{"compound": "ordered PtSi₀.₂₅Ge₀.₇₅", "space_group": "Pm", "method": "DFT-r2SCAN", "DOS within ~0.2 eV of EF [states/eV per atom]": 0.232}
{"compound": "Zr₃S₂Se₂Te₂", "space_group": "P3m1", "method": "r2SCAN+D3(BJ)", "DOS within ~0.2 eV of EF [states/eV per atom]": 0.388}
{"compound": "Co5Cu", "space_group": "P-6m2", "method": "DFT-r2SCAN", "net magnetization [μ_B/atom]": 1.47}
{"compound": "xenon (Xe)", "space_group": "Fm3̄m", "system": "at 8 GPa", "method": "TASK", "CBM effective mass [m0]": 0.41}
{"compound": "U₂OsC₂", "space_group": "I4/mmm", "system": "+2.4% biaxial strain in the (001) plane", "method": "DFT-PBEsol", "volume per atom [Å3/atom]": 14.9}
{"compound": "Rb3BiAs6Se12", "space_group": "P-3", "method": "PET-OMat-S (machine-learned potential)", "lowest q = 0 optical phonon frequency ν_opt (minus sign if imaginary) [cm⁻¹]": 30.24}
{"compound": "Mg₃SnSi₂O₈", "space_group": "C2/m", "system": "+2% biaxial strain in the (100) plane", "method": "evGW0@PBEsol", "calculated Eg [eV]": 4.06}
{"compound": "Ru₃Ga₂B₂", "space_group": "Cmmm", "system": "+2.4% uniaxial strain along [001]", "method": "optPBE-vdW", "DOS within ~0.2 eV of EF [states/eV per atom]": 0.541}
{"compound": "manganese aluminium boride MAB phase", "system": "-1% uniaxial strain along [001]", "expt.": "unstrained Mn2AlB2 (Cmmm): ordered moment 0.71 μB (for Mn, 1.6 K, neutron powder diffraction)", "method": "DFT-HSE06", "DOS within ~0.2 eV of EF [states/eV per atom]": 0.101, "spin polarization near the Fermi level [%]": 99.22, "max. atomic spin moment ms [Bohr magnetons]": 0.621, "strain energy Es [meV/atom]": 1.548, "uniaxial stress σ (positive in tension) [GPa]": -5.737}
{"compound": "PdGa5", "space_group": "I4/mcm", "system": "+6.75% shear strain between [110] and [001]", "method": "vdW-DF-cx", "DOS within ~0.4 eV of EF [states/eV per atom]": 0.278}
{"compound": "MoTi2SSe5", "space_group": "P3m1", "method": "DFT (LDA)", "DOS within ~0.2 eV of EF [states/eV per atom]": 0.345}
{"compound": "Ir₃Rh₃Al₂", "space_group": "Pmmm", "method": "DFT-PBEsol", "DOS within ~0.2 eV of EF [states/eV per atom]": 0.965}
{"compound": "Ca₂Co₂O₅", "space_group": "P4/mmm", "method": "DFT-r2SCAN", "remark": "not the ground state", "ρ_calc [g/cm3]": 4.564, "nearest-neighbor distance averaged over all atoms [Å]": 2.017, "a [Å]": 3.711, "mean bond length between the Co site and its 5 nearest neighbours [Å]": 1.876}
{"compound": "GeSiC", "space_group": "Ima2", "system": "at 3 GPa", "method": "DFT-r2SCAN", "DOS within ~0.2 eV of EF [states/eV per atom]": 0.357}
{"compound": "RuCo₄Si₅", "space_group": "Cmmm", "method": "MVS", "net magnetization [μ_B/atom]": 0.30}
{"compound": "BAlAs2", "space_group": "P3m1", "method": "r2SCAN0+SOC", "calculated Eg [eV]": 1.43}
{"compound": "Pd3NiAu2", "space_group": "P4/mmm", "method": "DFT-PBEsol", "lowest q = 0 optical phonon frequency ν_opt (minus sign if imaginary) [cm⁻¹]": 63.15}
{"compound": "YFeGa", "space_group": "P4/nmm", "method": "WC", "DOS within ~0.2 eV of EF [states/eV per atom]": 0.734}
{"compound": "Ti₂Co₄Al₃", "space_group": "P3̄m1", "method": "DFT-HSE06", "net magnetization [μ_B/atom]": 0.56}
{"compound": "Zn₄S₂SeTe", "space_group": "Ama2", "method": "PET-OMAD-S (machine-learned potential)", "volume per atom [Å3/atom]": 22.1}
{"compound": "Pt₉AuSn₂", "space_group": "P4/mmm", "method": "DFT-r2SCAN", "B0 [GPa]": 225}
{"compound": "FeCo3", "space_group": "I4/mmm", "method": "DFT-PBEsol", "formation enthalpy [eV atom⁻¹]": 0.03}
{"compound": "ordered MnSi₀.₅Ge₀.₅", "space_group": "P2₁", "system": "+1.6% biaxial strain in the (001) plane, other dimensions held", "method": "PBEsol+DMFT", "calculated Eg [eV]": 0.00}
{"compound": "PdPt₂", "space_group": "C2/m", "method": "DFT-r2SCAN", "mean bond length between the Pt site and its 12 nearest neighbours [Å]": 2.779}